Calculated properties

Formula  Symmetry  System  experimental value  Theory  Remark  Result
C8H10N2  P21/c  -  volume = 9.35 Å³/atom (295 K, diffraction)  rVV10  -  volume per atom 8.6 Å^3/atom
tetragonal ordered Ba0.5Sr0.5TiSn2O6  No. 107  (001) plane strained biaxially by +2%  -  evGW0@r2SCAN  -  calculated band-gap energy 3.41 eV
rhombohedral zinc selenide  No. 160  -  ZnSe (F-43m): band gap = 2.7 eV (p-type)  r2SCAN  -  calculated band-gap energy 1.90 eV
monoclinic GaPd8Ni2  No. 12  ferromagnetic  -  LDA  -  D(E) averaged from about 0.4 eV below to about 0.4 eV above EF 1.338 states/eV per atom; electron spin polarization in an energy window around EF -25.68 %
cubic Ir3Fe  No. 221  under uniaxial strain of +0.75% in the [110] direction  -  r2SCAN  -  magnetization M 0.00 μB per atom
VFeCoPd  Pmmm  -  -  PET-OMat-S (machine-learned potential)  -  bulk modulus K 160 GPa
orthorhombic BaP2O4H4  No. 68  under uniaxial strain of -1% in the [001] direction  -  r2SCAN+D4  -  conduction-band effective mass 0.72 mₑ
tetragonal AlK2H5  No. 123  -  -  r2SCAN  -  conduction-band effective mass 0.50 mₑ
orthorhombic GaCu2Sr2Ge3  No. 38  -  -  HISS  -  D(E) averaged from about 0.2 eV below to about 0.2 eV above EF 0.327 states/eV per atom
alpha-vanadium pentoxide  No. 59  under +0.75% shear between [010] and [001]  unstrained V2O5 (Pmmn): optical gap = 2.31 eV (powder, diffuse reflectance)  HSE06  doubtful: it relaxed to a cell whose proportions differ from the given one's by over 8%  calculated band-gap energy 3.65 eV
rhombohedral Ru4Ti3Mg  No. 166  (0001) plane strained biaxially by +2%  -  HSE06  -  calculated band-gap energy 0.00 eV
orthorhombic HgMg2S2Te  No. 44  -  -  vdW-DF  -  directionally averaged hole effective mass (harmonic mean) 0.635 mₑ
orthorhombic Au4Li  No. 71  -  -  PBEsol  -  bulk modulus K 133 GPa
NaScTe2  R-3m  -  -  PBEsol  -  enthalpy of formation -1.18 eV per atom
tetragonal Ta2PtO6  No. 136  -  -  LDA  doubtful: a missing or small moment may come from starting with too little spin, or none  D(E) averaged from about 0.4 eV below to about 0.4 eV above EF 0.431 states/eV per atom
monoclinic Sn6Ru5Fe  No. 12  -  -  BEEF-vdW  -  magnetization M 0.42 μB per atom